Computed values

GGA-PBE run on rhombohedral ordered Ge0.6Si0.4 in R3m, -1.6% biaxial strain in the (0001) plane finished: mean atomic volume = 21.7 Å³ per atom
GFN1-xTB (tight binding) run on W4S5Se3 in Pm, -1% biaxial strain in the (001) plane finished: mean atomic volume = 17.4 Å³ per atom
optB88-vdW run on La2Ag4MgCd in P4/mmm finished: mean atomic volume = 23.4 Å³ per atom
LDA run on hexagonal ordered Ti0.75Hf0.25 in P63/mmc finished: mean atomic volume = 17.3 Å³ per atom
PET-MAD-S 1.6+D3(BJ) (machine-learned potential) run on AgLaNb2O7 in I-4m2, at 2.5 GPa finished: mean atomic volume = 14.1 Å³ per atom; vs lab value: AgLaNb2O7 (I41/acd) at ambient pressure: volume 14.63 Å³/atom (diffraction)
GGA-PBEsol run on rhombohedral PbCdTe2 in R-3m finished: mean atomic volume = 30.1 Å³ per atom
PET-OMat-S (machine-learned potential) run on Mo3Mn3IrPt in Pm, +4.5% biaxial strain in the (001) plane finished: mean atomic volume = 14.6 Å³ per atom
GGA-PBE run on trigonal CdSnP2 in P3m1, +1% uniaxial strain along [11-20] finished: mean atomic volume = 26.7 Å³ per atom
PET-OMAD-S+D3(BJ) (machine-learned potential) run on SnSi4C5 in R3m finished: mean atomic volume = 11.2 Å³ per atom
GGA-PBEsol run on B20 NiSi, +1.2% uniaxial strain along [111] finished: mean atomic volume = 11.2 Å³ per atom; vs lab value: unstrained NiSi (Pnma): volume 12.10 Å³/atom (diffraction)
GGA-PBEsol run on In8P7As in R3 finished: mean atomic volume = 23.3 Å³ per atom
GGA-PBEsol run on simple cubic Sn finished: mean atomic volume = 27.9 Å³ per atom; vs lab value: Sn (I41/amd): volume 27.06 Å³/atom (298 K, diffraction)
GGA-PBE run on Th2S3-type Ti2O3 finished: mean atomic volume = 9.2 Å³ per atom; vs lab value: Ti2O3 (R-3c): volume 10.53 Å³/atom (diffraction)
GGA-PBEsol run on monoclinic AgCu7O4 in P2/m, -0.75% biaxial strain in the (010) plane finished: mean atomic volume = 13.1 Å³ per atom
PET-OMat-S (machine-learned potential) run on monoclinic YSc4GaN6 in Cm, +0.5% biaxial strain in the (100) plane finished: mean atomic volume = 12.0 Å³ per atom
GGA-PBEsol run on TiCuNi2 in R3m finished: mean atomic volume = 11.9 Å³ per atom
MACE-MPA-0 (machine-learned potential) run on orthorhombic SnPbO3 in Amm2 finished: mean atomic volume = 14.3 Å³ per atom; vs lab value: SnPbO3 (Fd-3m): volume 15.39 Å³/atom (diffraction)
GGA-PBE run on trigonal Hf2VN3 in P-3m1, +2.4% biaxial strain in the (11-20) plane finished: mean atomic volume = 11.0 Å³ per atom
optB88-vdW run on monoclinic NbWS4 in Cm finished: mean atomic volume = 18.8 Å³ per atom
MEAM (force field) run on orthorhombic NiMn in Amm2, at 15 GPa finished: mean atomic volume = 10.8 Å³ per atom; vs lab value: NiMn (P4/mmm) at ambient pressure: volume 11.89 Å³/atom (diffraction)
GGA-PBE run on tetragonal Hf3TaC4 in P4/mmm finished: mean atomic volume = 12.2 Å³ per atom
PBE+U run on orthorhombic TlVO2 in P212121 finished: mean atomic volume = 17.8 Å³ per atom
SevenNet-l3i5 (machine-learned potential) run on RuNbO4 in Cmmm finished: mean atomic volume = 11.5 Å³ per atom
GGA-PBE run on AuCuP in P4/nmm finished: mean atomic volume = 16.4 Å³ per atom
PBE+D3 run on rhombohedral AgLiCl2 in R-3m, -1% uniaxial strain along [0001] finished: mean atomic volume = 19.2 Å³ per atom
MACE-MPA-0+D3(BJ) (machine-learned potential) run on tetragonal Hf2ZrSnSe8 in I-42m finished: mean atomic volume = 23.5 Å³ per atom
r²SCAN run on K5NaTe3 in P-62m finished: mean atomic volume = 43.9 Å³ per atom
GGA-PBEsol run on SnC2 in P-3m1 finished: mean atomic volume = 12.9 Å³ per atom
GGA-PBEsol run on tetragonal Fe2PtNi in I4/mmm finished: mean atomic volume = 12.1 Å³ per atom
PET-OMAD-S (machine-learned potential) run on Sn4GeSi3 in Pm finished: mean atomic volume = 27.1 Å³ per atom
GGA-PBEsol run on trigonal ordered ZnS0.5Se0.5 in P3m1 finished: mean atomic volume = 20.8 Å³ per atom
GGA-PBE run on rock-salt KF finished: mean atomic volume = 19.9 Å³ per atom; vs lab value: volume 19.11 Å³/atom (diffraction)